Simulation summary

PBEsol run on ordered HgS0.25Se0.25Te0.5 (Pm, #6), pressurized to 1.5 GPa finished: volume = 30.0 Å³ per atom
RPBE run on ordered GeZr0.5Ti0.5O3 (P4mm, #99) finished: calculated smallest direct gap = 2.710 eV
PBE run on BiKO2 (R-3m, #166), pressurized to 15 GPa finished: change in volume = -14.38 %
PET-MAD-S 1.6 (machine-learned potential) run on CsCdI2Br (Pmmm), +2.4% uniaxial strain along [010], other dimensions held finished: lowest optical phonon at the zone centre (negative if imaginary) = 27.53 cm⁻¹
PBE run on AuInS3 (C2/c, #15), (100) biaxial strain, ε∥ = +2.4%, ε⊥ = 0 finished: mean distance to the nearest neighbour = 2.427 Å, shortest distance from In to its first shell of neighbours = 2.585 Å, longest distance from In to its first shell of neighbours = 2.998 Å
HSE06@PBE run on MgCdZn4O6 (Cm) finished: calculated band gap = 2.34 eV
MACE-MPA-0 (machine-learned potential) run on SnZrBa2O6 (Fm-3m, #225) finished: lowest optical phonon at the zone centre (negative if imaginary) = 41.73 cm⁻¹
PBEsol run on CoMn (Amm2, #38) finished: volume = 10.1 Å³ per atom
r2SCAN run on SnPtS2Se2, sheet finished: formation energy = -0.47 eV per atom
HSE03 run on ilmenite-type TiMgO3, pressurized to 10 GPa finished: calculated smallest direct gap = 5.100 eV [observed: TiMgO3 (R-3) at ambient pressure: band gap = 3.7 eV (298 K)]
PBEsol run on ZrSi2O6 (C222), -3% uniaxial strain along [010] finished: energy relative to the unstrained cell = 3.401 meV/atom, uniaxial stress, positive in tension = -1.926 GPa
SevenNet-l3i5 (machine-learned potential) run on Al3P2As (P3m1) finished: lowest optical phonon at the zone centre (negative if imaginary) = 79.17 cm⁻¹
SevenNet-l3i5 (machine-learned potential) run on Zn6SeSTe4 (P3) finished: formation energy = -0.54 eV per atom
PBE run on GeSi2O6 (C2, #5), +1% (001) biaxial strain finished: volume = 13.9 Å³ per atom
PBE0 run on GaAgSeS (I212121, #24), same cell size and shape as AgInSeS finished: calculated smallest direct gap = 1.961 eV [observed: GaAgSeS (alloy, I-42d): band gap = 2.33 eV (nanostructure, UV-vis absorption edge extrapolation)]
PBEsol run on defect chalcopyrite Ga2ZnS4 (I-4, #82) finished: mean electron effective mass = 0.22 electron masses